Simulation summary

Q: What does DFT-HSE06 give for monoclinic CdHg2In3Sb3Te3 (space group #8)?
A: The volume per atom is 35.2 Å^3/atom.

Task: estimate the DFT (LDA) result for rocksalt gallium mononitride (space group #225) (-1% [001] uniaxial strain).
Answer: volume per atom 9.1 Å^3/atom
When unstrained GaN (P63mc) is measured, the volume is 11.52 Å³/atom (diffraction).

Task: estimate the DFT-PBEsol result for tetragonal Zr6AlSn (space group #123).
Answer: volume per atom 20.9 Å^3/atom

Q: What does HSE12s give for cubic Pt2Al (space group #225)?
A: The volume per atom is 15.8 Å^3/atom.

Q: What does EAM (force field) give for hexagonal FeCo5 (space group #189)?
A: The volume per atom is 11.2 Å^3/atom.

Q: What does DFT-PBEsol give for cubic dimagnesium silicide (Mg2Si) (space group #225) (+1.2% [001] uniaxial strain)?
A: The volume per atom is 21.3 Å^3/atom.
Measurements on unstrained Mg2Si (Fm-3m) find a volume of 21.34 Å³/atom (diffraction).

Task: estimate the rev-vdW-DF2 result for Sc4Sb3Se (space group Cmmm).
Answer: volume per atom 23.8 Å^3/atom

Task: estimate the optPBE-vdW result for tetragonal BaAgGaGe2 (space group #119).
Answer: volume per atom 23.9 Å^3/atom

Task: estimate the rigid-ion Morse (force field) result for orthorhombic Ba2ZnO3 (space group #71).
Answer: volume per atom 16.6 Å^3/atom
When Ba2ZnO3 (C2/c) is measured, the volume is 17.36 Å³/atom (diffraction).

Task: estimate the PET-MAD-S 1.6 (machine-learned potential) result for monoclinic Ba4Au2AsP (space group #10).
Answer: volume per atom 36.9 Å^3/atom

Task: estimate the WC result for trigonal Al2BP3 (space group #156).
Answer: volume per atom 17.5 Å^3/atom

Task: estimate the PBEsol+D3(BJ) result for MgZnS2 (space group R3m) (-3% biaxial strain in the (0001) plane).
Answer: volume per atom 19.9 Å^3/atom

Q: What does HISS give for CaGeN (space group P4/nmm) (+3% uniaxial strain along [001])?
A: The volume per atom is 15.9 Å^3/atom.

Task: estimate the PET-OMat-S (machine-learned potential) result for orthorhombic InGa2AlP4 (space group #38).
Answer: volume per atom 22.2 Å^3/atom

Task: estimate the r²SCAN+D3(BJ) result for monoclinic SbAsSe3 (space group #12).
Answer: volume per atom 26.0 Å^3/atom

Task: estimate the r²SCAN+D3(BJ)-ATM result for trigonal Hf2TaSe4Te2 (space group #156) (-1% [1-100] uniaxial strain).
Answer: volume per atom 25.9 Å^3/atom

Q: What does DFT-r2SCAN give for tetragonal MoW3 (space group #123)?
A: The volume per atom is 15.8 Å^3/atom.

Task: estimate the PET-OMat-S (machine-learned potential) result for orthorhombic LaIrC2 (space group #63).
Answer: volume per atom 14.6 Å^3/atom

Task: estimate the DFT-PBEsol result for rhombohedral TiSiC2 (space group #160) (at 6 GPa).
Answer: volume per atom 11.3 Å^3/atom

Task: estimate the TM result for tetragonal YSbO2F2 (space group #115).
Answer: volume per atom 13.5 Å^3/atom

Q: What does N12 give for tetragonal HfCdZn4 (space group #123)?
A: The volume per atom is 16.4 Å^3/atom.

Task: estimate the DFT-HSE06 result for rhombohedral ZnSnSSe (space group #166).
Answer: volume per atom 21.6 Å^3/atom

Q: What does DFT-PBEsol give for triclinic TaNbAs2P2 (space group #1)?
A: The volume per atom is 16.6 Å^3/atom.

Task: estimate the DFT-PBEsol result for monoclinic Sc3AsS2 (space group #12).
Answer: volume per atom 18.0 Å^3/atom